Calculated properties

When tetragonal silver gallium sulfide is calculated with HSE06+D3, the orientation-averaged shear modulus G is 20.2 GPa, the polycrystalline Young's modulus E is 55.6 GPa, the aggregate Poisson's ratio is 0.374, the elastic tensor component C11 is 95.9 GPa, the elastic tensor component C12 is 65.3 GPa and the elastic tensor component C13 is 64.4 GPa. Experimentally, it has a shear modulus of 19 GPa, a Young's modulus of 52 GPa, a Poisson's ratio of 0.37, a C11 of 87.9 GPa (tetragonal, single crystal, 298 K), a C12 of 56 GPa (average of published measurements) and a C13 of 59.6 GPa (average of published measurements).

We ran vdW-DF3-opt2 on orthorhombic cesium lead bromide (remark: it relaxed far from the starting structure) and found that its orientation-averaged shear modulus G is 6.74 GPa, its polycrystalline Young's modulus E is 17.9 GPa, its aggregate Poisson's ratio is 0.331, its elastic tensor component C11 is 31.9 GPa, its elastic tensor component C12 is 13.4 GPa and its elastic tensor component C13 is 17.3 GPa. When it is measured, the Young's modulus is 15.8 GPa.

We ran PBE+U on sursassite (Mn2Al3Si3O11(OH)3) and found that its orientation-averaged shear modulus G is 73.8 GPa, its polycrystalline Young's modulus E is 185 GPa, its aggregate Poisson's ratio is 0.253, its elastic tensor component C11 is 197 GPa, its elastic tensor component C12 is 81.6 GPa and its elastic tensor component C13 is 75.0 GPa.

We ran rVV10 on rutile germanium dioxide (P4_2/mnm) and found that its orientation-averaged shear modulus G is 114 GPa, its polycrystalline Young's modulus E is 288 GPa, its aggregate Poisson's ratio is 0.258, its elastic tensor component C11 is 247 GPa, its elastic tensor component C12 is 152 GPa and its elastic tensor component C13 is 144 GPa. When it is measured, the shear modulus is 150 GPa (tetragonal), the Young's modulus is 378 GPa (tetragonal), the Poisson's ratio is 0.26 (tetragonal), the C11 is 337.2 GPa (rutile structure, 298 K), the C12 is 188.2 GPa (rutile structure, 298 K) and the C13 is 187.4 GPa (rutile structure, 298 K).

When rocksalt calcium telluride (Fm-3m) is calculated with optB88-vdW, the orientation-averaged shear modulus G is 25.9 GPa, the polycrystalline Young's modulus E is 63.8 GPa, the aggregate Poisson's ratio is 0.233, the elastic tensor component C11 is 91.9 GPa, the elastic tensor component C12 is 13.8 GPa and the elastic tensor component C13 is 13.8 GPa.

When rocksalt lead selenide (Fm-3m) is calculated with rev-vdW-DF2, the orientation-averaged shear modulus G is 28.7 GPa, the polycrystalline Young's modulus E is 72.6 GPa, the aggregate Poisson's ratio is 0.262, the elastic tensor component C11 is 131 GPa, the elastic tensor component C12 is 10.7 GPa and the elastic tensor component C13 is 10.7 GPa. As measured, it has a shear modulus of 25.9 GPa (clausthalite), a Young's modulus of 64.3 GPa (polycrystal, resonant ultrasound spectroscopy), a Poisson's ratio of 0.29 (rock salt, ultrasonic sound velocity), a C11 of 123.7 GPa (rock salt, 298 K) and a C12 of 19.3 GPa (300 K).

When CsCl-type cesium bromide is calculated with SCAN, the orientation-averaged shear modulus G is 9.71 GPa, the polycrystalline Young's modulus E is 24.3 GPa, the aggregate Poisson's ratio is 0.251, the elastic tensor component C11 is 31.7 GPa, the elastic tensor component C12 is 8.6 GPa and the elastic tensor component C13 is 8.6 GPa. When it is measured, the shear modulus is 8.84 GPa (CsCl structure, 293 K, Hill average of single-crystal constants, ultrasonic pulse), the Young's modulus is 22 GPa, the Poisson's ratio is 0.259 (CsCl structure, 300 K, Hill average of single-crystal constants, ultrasonic pulse), the C11 is 30.63 GPa (CsCl type, single crystal, 298 K, adiabatic) and the C12 is 8.4 GPa (CsCl type, single crystal, 298 K).

When lithium fluoride is calculated with vdW-DF-cx, the orientation-averaged shear modulus G is 52.6 GPa, the polycrystalline Young's modulus E is 126 GPa, the aggregate Poisson's ratio is 0.194, the elastic tensor component C11 is 125 GPa, the elastic tensor component C12 is 39.8 GPa and the elastic tensor component C13 is 39.8 GPa. In the lab, it shows a shear modulus of 51.5 GPa (treated as isotropic solid), a Young's modulus of 116 GPa (cubic, polycrystal, 293 K, isotropic average from single-crystal data), a Poisson's ratio of 0.225, a C11 of 111.2 GPa (single crystal, 300 K, adiabatic) and a C12 of 47.67 GPa (NaCl type, single crystal, 298 K, adiabatic).

We ran DFT (r2SCAN) on CeNiC2 (Amm2) and found that its orientation-averaged shear modulus G is 85.6 GPa, its polycrystalline Young's modulus E is 213 GPa, its aggregate Poisson's ratio is 0.247, its elastic tensor component C11 is 194 GPa, its elastic tensor component C12 is 66.0 GPa and its elastic tensor component C13 is 77.7 GPa.

We ran LAK on germanium and found that its orientation-averaged shear modulus G is 46.0 GPa, its polycrystalline Young's modulus E is 111 GPa, its aggregate Poisson's ratio is 0.204, its elastic tensor component C11 is 113 GPa, its elastic tensor component C12 is 37.2 GPa and its elastic tensor component C13 is 37.2 GPa. In experiments on it, the shear modulus is 55.3 GPa, the Young's modulus is 141 GPa (orientation average), the Poisson's ratio is 0.278 (diamond cubic, 125 to 375 K), the C11 is 129.2 GPa (diamond, single crystal) and the C12 is 48.26 GPa (diamond, single crystal, 298 K).

When beryl (Be3Al2Si6O18) is calculated with DFT (r2SCAN), the orientation-averaged shear modulus G is 79.0 GPa, the polycrystalline Young's modulus E is 208 GPa, the aggregate Poisson's ratio is 0.314, the elastic tensor component C11 is 313 GPa, the elastic tensor component C12 is 132 GPa and the elastic tensor component C13 is 124 GPa. In the lab, it shows a shear modulus of 79.2 GPa (beryl, 298 K, isotropic average), a Poisson's ratio of 0.309 (beryl, single crystal, 298 K, sample of density 2.698 g/cm3, Hill average from single-crystal elastic constants, ultrasonic pulse), a C11 of 297.1 GPa (beryl, single crystal, 298 K, sea-green natural crystal), a C12 of 128.9 GPa (hexagonal, single crystal, 298 K) and a C13 of 118.5 GPa (hexagonal, single crystal, 298 K).

We ran BEEF-vdW on chalcopyrite zinc germanium arsenide and found that its orientation-averaged shear modulus G is 36.0 GPa, its polycrystalline Young's modulus E is 88.7 GPa, its aggregate Poisson's ratio is 0.233, its elastic tensor component C11 is 88.7 GPa, its elastic tensor component C12 is 38.4 GPa and its elastic tensor component C13 is 39.0 GPa.

When palladium cobaltate delafossite is calculated with r²SCAN0, the orientation-averaged shear modulus G is 107 GPa, the polycrystalline Young's modulus E is 280 GPa, the aggregate Poisson's ratio is 0.311, the elastic tensor component C11 is 378 GPa, the elastic tensor component C12 is 149 GPa and the elastic tensor component C13 is 136 GPa.

We ran SCAN on hcp yttrium and found that its orientation-averaged shear modulus G is 27.4 GPa, its polycrystalline Young's modulus E is 67.0 GPa, its aggregate Poisson's ratio is 0.224, its elastic tensor component C11 is 81.5 GPa, its elastic tensor component C12 is 29.1 GPa and its elastic tensor component C13 is 16.3 GPa. In experiments on Y (P63/mmc), the shear modulus is 25.5 GPa (α), the Young's modulus is 65 GPa, the Poisson's ratio is 0.265 (hcp), the C11 is 77.9 GPa (hcp, single crystal, 300 K), the C12 is 28.5 GPa (hexagonal, single crystal, 298 K, adiabatic) and the C13 is 21 GPa (hcp, single crystal, 300 K).

When AgAuTe4 (P2/c) is calculated with r²SCANh, the orientation-averaged shear modulus G is 18.8 GPa, the polycrystalline Young's modulus E is 47.2 GPa, the aggregate Poisson's ratio is 0.254, the elastic tensor component C11 is 61.3 GPa, the elastic tensor component C12 is 23.3 GPa and the elastic tensor component C13 is 23.0 GPa.

When cubic Hf3N4 (I-43d) is calculated with r²SCAN+D3, the orientation-averaged shear modulus G is 129 GPa, the polycrystalline Young's modulus E is 327 GPa, the aggregate Poisson's ratio is 0.265, the elastic tensor component C11 is 431 GPa, the elastic tensor component C12 is 132 GPa and the elastic tensor component C13 is 132 GPa.

When orthorhombic calcium zirconate (Pnma) is calculated with HSE06+D3, the orientation-averaged shear modulus G is 98.5 GPa, the polycrystalline Young's modulus E is 248 GPa, the aggregate Poisson's ratio is 0.260, the elastic tensor component C11 is 329 GPa, the elastic tensor component C12 is 95.5 GPa and the elastic tensor component C13 is 126 GPa. In experiments on CaZrO3 (Pnma), the Young's modulus is 180 GPa (ceramic).

We ran RPBE on zircon (ZrSiO4) and found that its orientation-averaged shear modulus G is 92.0 GPa, its polycrystalline Young's modulus E is 237 GPa, its aggregate Poisson's ratio is 0.290, its elastic tensor component C11 is 337 GPa, its elastic tensor component C12 is 50.8 GPa and its elastic tensor component C13 is 136 GPa. In experiments on it, the shear modulus is 109 GPa (zircon, single crystal, 298 K, isotropic average, nonmetamict), the Young's modulus is 207 GPa (zircon, ceramic, 5-15% porosity), the Poisson's ratio is 0.25 (zircon, 298 K), the C11 is 424.4 GPa (zircon), the C12 is 70.3 GPa (zircon, single crystal, set iii of three) and the C13 is 149.5 GPa (ultrasonic pulse superposition and phase comparison).

We ran DFT-PBEsol on B20 cobalt monosilicide (P2_13) and found that its orientation-averaged shear modulus G is 128 GPa, its polycrystalline Young's modulus E is 326 GPa, its aggregate Poisson's ratio is 0.275, its elastic tensor component C11 is 407 GPa, its elastic tensor component C12 is 160 GPa and its elastic tensor component C13 is 160 GPa. Experimentally, it has a C11 of 345.3 GPa (single crystal, 300 K) and a C12 of 133.2 GPa (single crystal, 6.5 K, sound velocities).

When vaesite (nickel disulfide) is calculated with r²SCAN+rVV10, the orientation-averaged shear modulus G is 72.9 GPa, the polycrystalline Young's modulus E is 175 GPa, the aggregate Poisson's ratio is 0.203, the elastic tensor component C11 is 201 GPa, the elastic tensor component C12 is 47.4 GPa and the elastic tensor component C13 is 47.4 GPa.

We ran DFT (r2SCAN) on Zr2InC MAX phase and found that its orientation-averaged shear modulus G is 88.8 GPa, its polycrystalline Young's modulus E is 216 GPa, its aggregate Poisson's ratio is 0.216, its elastic tensor component C11 is 264 GPa, its elastic tensor component C12 is 66.0 GPa and its elastic tensor component C13 is 62.2 GPa.

We ran DFT (LDA) on hcp Dy (P63/mmc) and found that its orientation-averaged shear modulus G is 26.1 GPa, its polycrystalline Young's modulus E is 66.0 GPa, its aggregate Poisson's ratio is 0.265, its elastic tensor component C11 is 81.2 GPa, its elastic tensor component C12 is 24.5 GPa and its elastic tensor component C13 is 29.9 GPa. As measured, it has a shear modulus of 25.4 GPa (hcp), a Young's modulus of 63.4 GPa (polycrystal, 298 K), a Poisson's ratio of 0.243 (hcp), a C11 of 74.3 GPa (single crystal, 300 K), a C12 of 26.16 GPa (hexagonal, single crystal, 298 K) and a C13 of 21.8 GPa (single crystal).

We ran DFT (r2SCAN) on lanthanum hexaboride (Pm-3m) and found that its orientation-averaged shear modulus G is 139 GPa, its polycrystalline Young's modulus E is 332 GPa, its elastic tensor component C11 is 491 GPa, its elastic tensor component C12 is 24.2 GPa, its elastic tensor component C13 is 24.2 GPa and its elastic tensor component C33 is 491 GPa. In the lab, it shows a Young's modulus of 478 GPa (CaB6 type), a C11 of 474 GPa (single crystal, 200 K, ultrasonic) and a C12 of 18.2 GPa (single crystal, 300 K, sound velocity).

We ran HSEsol on Ti2CS (P63/mmc) and found that its orientation-averaged shear modulus G is 156 GPa, its polycrystalline Young's modulus E is 375 GPa, its aggregate Poisson's ratio is 0.204, its elastic tensor component C11 is 385 GPa, its elastic tensor component C12 is 119 GPa and its elastic tensor component C13 is 119 GPa. In the lab, it shows a shear modulus of 125 GPa (211 MAX phase), a Young's modulus of 290 GPa (hexagonal 211 MAX phase, ceramic, 300 K, ultrasonic echo-pulse) and a Poisson's ratio of 0.16 (ultrasonic pulse-echo sound velocities).